compound & symmetry & case & method & remark & result & experimental value \\
\hline
chalcopyrite magnesium silicon arsenide & - & point defect Cu_Mg, 1 in 16 & r2SCANh & - & calculated widest band gap in the vicinity of the Fermi level 1.196 eV; net spin magnetic moment per cell 1 μB; maximum local spin moment 0.218 μB & undoped MgSiAs2 (I-42d): optical gap = 1.83 eV (at an unstated temperature) \\
FrY2F7 & Cmmm, #65 & neutral point defect V_Y, 30-atom cell & DD-RSH-CAM & doubtful & calculated widest band gap in the vicinity of the Fermi level 6.689 eV & - \\
MoSCl3 & P-1, #2 & point defect As_S, 1 in 8 & N12 & doubtful & calculated widest band gap in the vicinity of the Fermi level 0.232 eV & - \\
Pb8S5Se3 & P2/m & - & sX-LDA & - & calculated widest band gap in the vicinity of the Fermi level 0.484 eV; calculated ε(lowest unoccupied) − ε(highest occupied) 0.484 eV & - \\
stannite copper cadmium germanium selenide & I-42m, #121 & point defect Ca_Cu, 1 in 8 & HSE06 & doubtful & calculated widest band gap in the vicinity of the Fermi level 0.720 eV & undoped Cu2CdGeSe4 (I-42m): band gap = 1.29 eV (300 K) \\
barium yttrium oxide & Cmcm, #63 & point defect Cl_O (next to 2 Y), 1 in 16 & r2SCAN+D3(BJ)-ATM & - & calculated widest band gap in the vicinity of the Fermi level 3.313 eV; calculated ε(lowest unoccupied) − ε(highest occupied) 0.000 eV & - \\
magnesium cyanamide & R-3m, #166 & point defect Bi_Mg, 1 in 8 & HSE06 & - & calculated widest band gap in the vicinity of the Fermi level 3.193 eV; calculated ε(lowest unoccupied) − ε(highest occupied) 0.000 eV & - \\
GaAlTeSe & P3m1, #156 & - & DD-PBE0 & - & calculated widest band gap in the vicinity of the Fermi level 1.415 eV; calculated ε(lowest unoccupied) − ε(highest occupied) 1.415 eV & - \\